| crystal | space group | case | functional | remark | result | observed |
|---|---|---|---|---|---|---|
| Mo2GaC MAX phase | P6_3/mmc, #194 | Mg substituting for Ga, 1 in 8 | DFT (r2SCAN) | - | lattice parameter along the a axis 3.050 angstrom; cell length c 13.23 angstrom; mean dopant-site bond length (CN = 12) 2.953 angstrom; lattice volume change on a per-atom basis 0.368 % | - |
| B2 FeAl | - | Cr substituting for Fe, 1 in 16 | DFT (r2SCAN) | doubtful | lattice parameter along the a axis 2.924 angstrom; lattice volume change on a per-atom basis 7.943 % | - |
| Mg2LaZn2Sn2 | - | (11-20) slab, about 9 Å thick (on the ordered crystal's own axes) | DFT-PBEsol | - | lattice parameter along the a axis 8.119 angstrom; b 8.633 angstrom; average nearest-neighbor distance 2.820 angstrom; out-of-plane distance between the outermost atoms 7.595 angstrom | - |
| Y4Bi3 | I-43d, #220 | - | DFT (r2SCAN) | - | lattice parameter along the a axis 9.376 angstrom | - |
| ZrNbZn6 | P4/mmm | - | DFT (r2SCAN) | - | lattice parameter along the a axis 3.970 angstrom; cell length c 7.926 angstrom | - |
| MgPt3Ga3 | R-3, #148 | - | DFT (r2SCAN) | - | lattice parameter along the a axis 6.768 angstrom; cell length c 17.24 angstrom; ρ_calc 11.93 g/cc; average nearest-neighbor distance 2.545 angstrom; minimum interatomic distance 2.512 angstrom | - |
| Ag4In2B2PSe7 | P1, #1 | close pair | DFT (r2SCAN) | - | lattice parameter along the a axis 8.281 angstrom; b 8.276 angstrom; cell length c 12.20 angstrom; minimum distance between the two phosphorus atoms 3.203 angstrom | - |
| K2Sn3Te5 | C2/m, #12 | - | hybrid DFT (HSE06) | - | lattice parameter along the a axis 16.82 angstrom; b 4.504 angstrom; cell length c 11.94 angstrom; ρ_calc 4.686 g/cc; average nearest-neighbor distance 3.047 angstrom; conventional unit-cell parameter β 122.8 degrees | - |
| MgLa2TiO6 | C2/m, #12 | - | DFT (r2SCAN) | - | lattice parameter along the a axis 9.626 angstrom; b 5.537 angstrom; cell length c 5.593 angstrom | - |
| Ti4AuInC2 | P-6m2, #187 | Pb substituting for In, 1 in 4 | DFT (r2SCAN) | - | lattice parameter along the a axis 3.108 angstrom; cell length c 13.85 angstrom; mean dopant-site bond length (CN = 12) 3.066 angstrom; lattice volume change on a per-atom basis 0.397 % | - |
| BaHgSe2 | Pmc2_1, #26 | Cd substituting for Hg (3-fold site), 12.5% Cd | hybrid DFT (HSE06) | - | lattice parameter along the a axis 4.406 angstrom; b 15.04 angstrom; cell length c 7.686 angstrom; mean dopant-site bond length (CN = 3) 2.634 angstrom; lattice volume change on a per-atom basis -0.093 % | - |
| Sr2PdTeO6 | C2/m, #12 | - | hybrid DFT (HSE06) | - | lattice parameter along the a axis 10.79 angstrom; b 5.383 angstrom; cell length c 5.070 angstrom; conventional unit-cell parameter β 110.7 degrees | - |
| LaY2ScP4 | P2/m, #10 | Si substituting for P (next to 1 La, 2 Sc and 3 Y), 1 in 16 | DFT (r2SCAN) | - | lattice parameter along the a axis 6.984 angstrom; b 4.044 angstrom; cell length c 7.002 angstrom; mean dopant-site bond length (CN = 6) 2.899 angstrom; lattice volume change on a per-atom basis 0.478 % | - |
| Ag2HgSiS2Se2 | C2 | Cl substituting for S, 1 in 8 | DFT (r2SCAN) | - | lattice parameter along the a axis 12.84 angstrom; b 5.868 angstrom; cell length c 5.862 angstrom; mean dopant–nearest-neighbour distance 2.105 angstrom; lattice volume change on a per-atom basis 3.269 % | - |
| L10 NiPt | P4/mmm, #123 | Cr substituting for Pt, 1 in 16 | DFT-PBEsol | doubtful | lattice parameter along the a axis 2.672 angstrom; cell length c 3.560 angstrom; mean dopant-site bond length (CN = 12) 2.575 angstrom; lattice volume change on a per-atom basis -1.009 % | - |
| W5Si3 | C2/c | Cd substituting for W (6-fold site), 1 in 20 | DFT (r2SCAN) | - | lattice parameter along the a axis 10.84 angstrom; b 9.627 angstrom; cell length c 4.975 angstrom; mean dopant-site bond length (CN = 6) 2.610 angstrom; lattice volume change on a per-atom basis 0.909 % | - |
| K2TiS3 | C2/c, #15 | Bi substituting for Ti, 1 in 4 | DFT (r2SCAN) | - | lattice parameter along the a axis 11.96 angstrom; b 8.312 angstrom; cell length c 6.771 angstrom; mean dopant-site bond length (CN = 5) 2.638 angstrom; lattice volume change on a per-atom basis 5.112 % | - |
| SnGe5 | P6_3mc, #186 | As substituting for Ge (site 4 of 5), 1 in 40 | DFT (r2SCAN) | - | lattice parameter along the a axis 4.124 angstrom; cell length c 20.33 angstrom; mean dopant-site bond length (CN = 4) 2.554 angstrom; lattice volume change on a per-atom basis 0.318 % | - |
| InGa2Al2N5 | Imm2 | - | hybrid DFT (HSE06) | - | lattice parameter along the a axis 3.201 angstrom; b 16.07 angstrom; cell length c 4.535 angstrom | - |
| SnS | P2_12_12_1, #19 | - | hybrid DFT (HSE06) | - | lattice parameter along the a axis 5.993 angstrom; b 6.107 angstrom; cell length c 11.58 angstrom; ρ_calc 4.725 g/cc; average nearest-neighbor distance 2.596 angstrom; minimum interatomic distance 2.592 angstrom | SnS (Pnma): density = 5.08 g/cm³ (288 to 298 K) |
| MgHgSi2As4 | I-4, #82 | - | DFT (r2SCAN) | - | lattice parameter along the a axis 5.900 angstrom; cell length c 10.88 angstrom | - |
| IrCo6Ni5 | Cmmm | Cu substituting for Co (next to 4 Co, 2 Ir and 6 Ni), 1 in 18 | DFT (r2SCAN) | - | lattice parameter along the a axis 3.559 angstrom; b 10.38 angstrom; cell length c 7.194 angstrom; mean dopant-site bond length (CN = 12) 2.533 angstrom; lattice volume change on a per-atom basis 0.191 % | - |
| Pt2Al3 | P-3m1 | - | DFT (r2SCAN) | - | lattice parameter along the a axis 4.209 angstrom; cell length c 5.195 angstrom | a = 4.207, c = 5.173 Å (Ni2Al3 type, powder XRD with LaB6 standard) |
| In3GaAs4 | Pm | - | DFT (r2SCAN) | - | lattice parameter along the a axis 6.963 angstrom; b 4.225 angstrom; cell length c 7.339 angstrom | - |